At the SevenNet-l3i5 (machine-learned potential) level, Sc2AlGaO6 (R3) (+1.2% biaxial strain in the (0001) plane) shows an E(ε) − E(0) of 3.719 meV atom⁻¹ and an average in-plane stress (tensile positive) of 4.673 GPa.

At the DFT-PBEsol level, C2N3Nb2W3 (P-6m2, #187) (+2% isotropic strain within the (0001) plane) shows a DOS near EF (about ±0.2 eV) of 0.265 states/eV per atom.

According to GFN1-xTB (tight binding), BAs (P-6m2) has an arithmetic mean of the Voigt and Reuss shear moduli of 36.66 GPa, a Young's modulus E in the Hill approximation of 94.34 GPa, a c11 of 396.1 GPa, a c12 of 154.2 GPa and a c13 of 0.23 GPa. Experiment gives BAs (cubic, F-43m) a Young's modulus of 388 GPa (single crystal). Experiment gives BAs (zinc blende, F-43m) a shear modulus of 128 GPa (single crystal, from measured elastic constants).

According to DFT-PBE, Sr2TiSnO6 (P4/mmm) (at 2 GPa) has a V/N of 12.9 Å3/atom.